{"compound": "PbHgSTe", "space_group": "P3m1", "method": "LDA", "volume [Å³ per atom]": 31.6}
{"compound": "LiMg2Pt", "space_group": "Fm-3m", "system": "+1% biaxial strain in the (001) plane", "method": "revPBE", "volume [Å³ per atom]": 17.1}
{"compound": "AlYSe3", "space_group": "Pm-3m", "system": "under 2.5 GPa", "method": "SevenNet-l3i5 (machine-learned potential)", "volume [Å³ per atom]": 22.6}
{"compound": "MgZn3O4", "space_group": "Pmm2", "method": "rigid-ion Morse (force field)", "volume [Å³ per atom]": 11.8}
{"compound": "GeSb2Se2Te2", "space_group": "Imm2", "system": "under 2 GPa", "method": "PET-MAD-S 1.6 (machine-learned potential)", "volume [Å³ per atom]": 28.7}
{"compound": "SnMg2SiO6", "space_group": "R3", "system": "+1.5% isotropic strain within the (0001) plane", "method": "r2SCAN", "volume [Å³ per atom]": 10.2}
{"compound": "SOD-magnesium monoxide", "experiment": "MgO (Fm-3m): volume 9.35 Å³/atom (300 K, diffraction)", "method": "r2SCAN", "volume [Å³ per atom]": 14.4}
{"compound": "Ga2AlN3", "space_group": "P3m1", "system": "at 6 GPa", "method": "PBEsol", "volume [Å³ per atom]": 10.7}
{"compound": "magnesium germanium diphosphide", "space_group": "R-3m", "method": "PBEsol", "volume [Å³ per atom]": 17.5}
{"compound": "Ru3PtNi3Ge4", "space_group": "P3m1", "system": "-2.25% biaxial strain in the (0001) plane", "method": "PBEsol", "volume [Å³ per atom]": 13.5}
{"compound": "Mo3TiS8", "space_group": "Imm2", "method": "GFN1-xTB (tight binding)", "remark": "doubtful: it relaxed to a cell whose proportions differ from the given one's by over 8%", "volume [Å³ per atom]": 17.8}
{"compound": "N-phase sodium metaniobate", "system": "+2.4% isotropic strain within the (0001) plane", "experiment": "unstrained NaNbO3 (R3c): volume 11.93 Å³/atom (84 K, diffraction)", "method": "WC", "volume [Å³ per atom]": 12.4}
{"compound": "Ni3CoSi8", "space_group": "Pm-3m", "system": "-0.8% isotropic strain within the (110) plane", "method": "PBEsol", "volume [Å³ per atom]": 12.7}
{"compound": "Ga2Ag2SeS3", "space_group": "P1", "system": "+1.2% isotropic strain within the (001) plane", "method": "SevenNet-l3i5 (machine-learned potential)", "remark": "doubtful", "volume [Å³ per atom]": 23.6}
{"compound": "Zr4LiN4Cl4", "space_group": "R-3m", "system": "-0.75% isotropic strain within the (0001) plane", "method": "PBE+D3(BJ)", "volume [Å³ per atom]": 16.3}
{"compound": "Na6ZnGa2", "space_group": "R-3m", "method": "PBEsol", "remark": "doubtful", "volume [Å³ per atom]": 26.1}
{"compound": "Al8CuRh2Co", "space_group": "Cmmm", "method": "PBE", "volume [Å³ per atom]": 16.4}
{"compound": "titanium(IV) oxide", "space_group": "P3221", "experiment": "TiO2 (P42/mnm): volume 10.41 Å³/atom (diffraction)", "method": "MS2", "volume [Å³ per atom]": 18.4}
{"compound": "ZrCdCSe", "space_group": "P3m1", "method": "PET-OMAD-S+D3(BJ) (machine-learned potential)", "volume [Å³ per atom]": 21.1}
{"compound": "GeSiO4", "space_group": "P21", "system": "under 2 GPa", "method": "PBEsol", "volume [Å³ per atom]": 14.3}
{"compound": "Cd2Zn3O5", "space_group": "Imm2", "method": "r2SCAN", "volume [Å³ per atom]": 13.5}
{"compound": "OsNbLi2S6", "space_group": "R-3", "method": "SevenNet-l3i5 (machine-learned potential)", "volume [Å³ per atom]": 17.9}
{"compound": "CeRbOSe", "space_group": "Pmm2", "method": "SevenNet-l3i5 (machine-learned potential)", "volume [Å³ per atom]": 33.3}
{"compound": "strontium magnesium niobate", "space_group": "P-3m1", "system": "+0.5% uniaxial deformation along [11-20]", "method": "SevenNet-l3i5 (machine-learned potential)", "volume [Å³ per atom]": 13.4}
{"compound": "red copper oxide", "space_group": "R-3m", "system": "-1.2% uniaxial deformation along [1-100]", "experiment": "unstrained Cu2O (Pn-3m): volume 12.97 Å³/atom (diffraction)", "method": "PBEsol", "volume [Å³ per atom]": 20.2}
{"compound": "Hf3Co2Si3", "space_group": "Cmcm", "method": "PBE", "volume [Å³ per atom]": 15.2}
{"compound": "tantalum dioxide fluoride", "space_group": "P42/mmc", "system": "under 6 GPa", "method": "PET-MAD-S 1.6 (machine-learned potential)", "volume [Å³ per atom]": 14.5}
{"compound": "TaNb3P4", "space_group": "Pmm2", "system": "+2.4% biaxial strain in the (010) plane", "method": "MACE-MPA-0 (machine-learned potential)", "volume [Å³ per atom]": 16.0}
{"compound": "MnMgSe2", "space_group": "P-4m2", "method": "PBE", "volume [Å³ per atom]": 25.8}
{"compound": "MoW2N3", "space_group": "P-6m2", "system": "-1% uniaxial deformation along [1-100]", "method": "MACE-MPA-0 (machine-learned potential)", "volume [Å³ per atom]": 9.8}
{"compound": "TiSnO4", "space_group": "P-3m1", "method": "PBE", "volume [Å³ per atom]": 27.2}
{"compound": "NaTiV2O6", "space_group": "Cm", "method": "PBEsol", "volume [Å³ per atom]": 11.9}